At the HSE12 level, pyrite PdSe2 shows a calculated electronic band gap of 0.00 eV. Experiment gives PdSe2 (layered pentagonal, Pbca) a band gap of 0.5 eV (optical transmission and reflection).
According to HSE06, Sc2Mn2Ga2C in C2/m has a calculated electronic band gap of 0.00 eV.
At the PBEsol level, the (11-20) face of Cu3Pt3Co in R3m (5.3 Å thick layer) shows a calculated electronic band gap of 0.00 eV.
According to PBEsol, the (100) face of CoTi2 in I4/mcm (8.7 Å thick layer) has a calculated electronic band gap of 0.00 eV. In experiments on bulk CoTi2 (Fd-3m), the band gap is 0 eV (a metal, no gap).
At the PBEsol level, the (101) face of TcCs2Br4I2 in I4/mmm (12.4 Å thick layer) shows a calculated electronic band gap of 0.00 eV.
At the HSE06 level, Au2GeSb in Pmmn shows a calculated electronic band gap of 0.00 eV.
According to r²SCAN, the (110) surface of Pd5Ag in P4/mmm (11.7 Å film) has a calculated electronic band gap of 0.00 eV.
According to HSE12, the (010) face of ScYGe2 in Pmc21 (5.6 Å thick layer) has a calculated electronic band gap of 0.00 eV.
According to r2SCAN+SOC, the (100) face of TaTi in Cmmm (4.6 Å thick layer) has a calculated electronic band gap of 0.00 eV.
According to r²SCAN, Al2Cu4Rh4Nb5Ti in Fmm2 has a calculated electronic band gap of 0.00 eV.
At the HSE06 level, a (001) film of Pd2AuCu2 (about 9 Å thick ({110} on the underlying tetragonal axes), with Ni for the outermost Pd) shows a calculated electronic band gap of 0.00 eV.
According to HSE06, the (100) surface of Rb2CdSnTe4 in I-42m (13.1 Å film) has a calculated electronic band gap of 1.94 eV.
At the HSE06 level, the (110) face of Al5AgNi4 in P4/mmm (4.1 Å thick layer) shows a calculated electronic band gap of 0.00 eV.
At the HISS level, HfV3In2C2 in P3m1 shows a calculated electronic band gap of 0.00 eV.
At the HSE06 level, Sn2PbS2Se in Cmc21 shows a calculated electronic band gap of 1.22 eV.
At the PBEsol level, a (110) film of SnAs (about 12 Å thick, with Al for the outermost Sn) shows a calculated electronic band gap of 0.00 eV.